Crystal	Space group	System	measured	Method	Remark	Atomic volume [A^3/atom]
In3AlO6	Cm	-	-	MACE-MPA-0+D3(BJ) (machine-learned potential)	-	12
cubic barium zirconate	Pm-3m, #221	-	volume 14.73 Å³/atom (diffraction)	vdW-DF2	-	16
AgCoO2	P4/mmm	at 4 GPa	-	SevenNet-0 (machine-learned potential)	not the ground state; doubtful: it relaxed to a cell whose proportions differ from the given one's by over 8%	11
Cs5RbBr6	P2/m	-1.6% uniaxial strain along [100]	-	PET-OMAD-S+D3(BJ) (machine-learned potential)	-	35
NiSi2	Fm-3m	+1% biaxial strain in the (111) plane	unstrained NiSi2 (Fm-3m): volume 13.17 Å³/atom (diffraction)	GFN1-xTB (tight binding)	-	15
O4 Si1 Sn1	I41md, #109	-	-	rigid-ion Morse (force field)	-	10
YAl4GaN6	P3m1	-	-	PET-OMAD-S (machine-learned potential)	-	12
Na4LiF5	R-3m	-	-	SevenNet-l3i5 (machine-learned potential)	-	12
orthorhombic calcium chloride	Pnnm, #58	-	volume 28.09 Å³/atom (diffraction)	PET-OMat-S+D3(BJ) (machine-learned potential)	-	28
O8 W3	Cmmm, #65	-	-	CHGNet 0.3.0 (machine-learned potential)	-	12
Ge1 Pb1	I-4m2, #119	-	-	r²SCAN	-	26
Ag1 Al4 Ir2 Ni1	Cmmm, #65	-	-	GGA-PBEsol	-	14
copper	Fm-3m, #225	-	volume 11.81 Å³/atom (diffraction)	EAM (force field)	-	12
Ag1 Sb3 Zr5	P63/mcm, #193	+0.8% uniaxial strain along [11-20]	-	PET-OMat-S (machine-learned potential)	-	22
Au1 In4	I4/mmm, #139	-	-	r²SCAN	-	24
Ge1 Si2	C2/m, #12	-4.5% biaxial strain in the (001) plane	-	Tersoff (force field)	-	20
Bi1 Nb1 O10 Ta2	Amm2, #38	-	-	PET-MAD-S 1.6 (machine-learned potential)	-	18
K2 O6 Sn1 W1	P4/mmm, #123	-	-	PET-OMat-S (machine-learned potential)	-	13
Bi1 Na1	P4/mmm, #123	-	-	PET-OMat-S (machine-learned potential)	-	29
Ba3 O9 Ti2 Zr1	Pmm2, #25	+1% uniaxial strain along [001]	-	rigid-ion Morse (force field)	doubtful	14
bismuth sulfide	R-3m, #166	+0.75% biaxial strain in the (0001) plane	unstrained Bi2S3 (Pnma): volume 24.91 Å³/atom (diffraction)	r2SCAN+D4	-	26
Al1 Ga1 Sb2	Pmn21, #31	-	-	r2SCAN+D4	-	29
Ti5CN4	Immm	-0.8% uniaxial strain along [001]	-	GFN1-xTB (tight binding)	-	9
Mo2 Se7 Te1 W2	P3m1, #156	-	-	PBE+D3(BJ)	-	20
Ca1 Cl4 Ge1	P4/nmm, #129	-	-	optB88-vdW	-	24
GaAl6As7	R3m	-	-	MACE-MPA-0+D3(BJ) (machine-learned potential)	-	23
La2Ba2CuO6	I4/mmm	-	-	MACE-MPA-0 (machine-learned potential)	-	17
LiAgIn2Te4	I-4	-	-	PET-OMat-S (machine-learned potential)	-	35
cubic LaNiO3	-	at 2 GPa	LaNiO3 (R-3c) at ambient pressure: volume 11.25 Å³/atom (diffraction)	CHGNet 0.3.0 (machine-learned potential)	-	11
Al1 Cd1 In1 O4	R3m, #160	-0.5% uniaxial strain along [0001]	-	MACE-MPA-0 (machine-learned potential)	-	13
zinc-blende boron phosphide	-	-3% uniaxial strain along [110]	unstrained BP (F-43m): volume 11.68 Å³/atom (diffraction)	PBE+D3	doubtful	11
Ge2 Ir1 Ni2 Pd1 Si2	Pm, #6	-	-	GGA-PBEsol	-	14